Calculated properties

| Formula | Space group | System | experiment | Theory | Result |
|---|---|---|---|---|---|
| tetragonal BaMn₂PSb | I4mm | spins alternating (110) planes | - | r2SCAN | net moment 0.03 μB per atom |
| MgAlBr6 | Fm-3m | - | - | r2SCAN-L | volume 33.3 Å³ per atom |
| Heusler MgNi₂Sb | - | - | volume = 13.84 Å³/atom (diffraction) | PET-OMat-S (machine-learned potential) | volume 14.7 Å³ per atom |
| CdMnSe2 | Cm | -1.6% biaxial strain in the (001) plane | - | r2SCAN | net moment 0.00 μB per atom |